Calculated properties

Task: estimate the DFT (r2SCAN) result for Ta3W2Cr3N4 (space group P4mm) (P = 6 GPa).
Answer: electronic density of states near the Fermi level (within about 0.4 eV) 0.338 states/eV per atom

Task: estimate the DFT (LDA) result for Mg3ZnN (space group Pm-3m).
Answer: electronic density of states near the Fermi level (within about 0.2 eV) 0.342 states/eV per atom

Q: What does MACE-MPA-0 (machine-learned potential) give for Au8O3S (space group P-42m)?
A: The V/N is 19.5 Å^3/atom.

Q: What does EAM (force field) give for purple plague (AuAl2) (-0.5% uniaxial strain parallel to [111])?
A: The V/N is 19.9 Å^3/atom.
In experiments on unstrained AuAl2 (Fm-3m), the volume is 18.00 Å³/atom (diffraction).

Q: What does DFT-PBE give for BaTl2 (space group P6_3/mmc) (remark: doubtful)?
A: The electronic density of states near the Fermi level (within about 0.2 eV) is 0.179 states/eV per atom.

Q: What does DFT-PBE give for Cs2YAgF6 (space group Fm-3m) ((110) biaxial strain, ε = +4.5%)?
A: The ⟨ε_∞⟩ is 2.396 and the mean long-wavelength refractive index is 1.548.

Task: estimate the rev-vdW-DF2 result for VPt3SSe7 (space group P3m1).
Answer: ρ 8.256 g/cm³, mean distance to the closest neighbouring atom 2.512 angstrom, cell parameter a 3.708 angstrom, cell parameter along the c axis 20.62 angstrom and mean distance between the vanadium site and the 6 closest atoms 2.511 angstrom

Q: What does DFT-PBEsol give for cristobalite-type BPO4 (space group I-4) ((001) biaxial strain, ε = +1.5%) (remark: without LO-TO splitting)?
A: The highest-frequency Γ mode without LO–TO splitting is 1103 cm-1.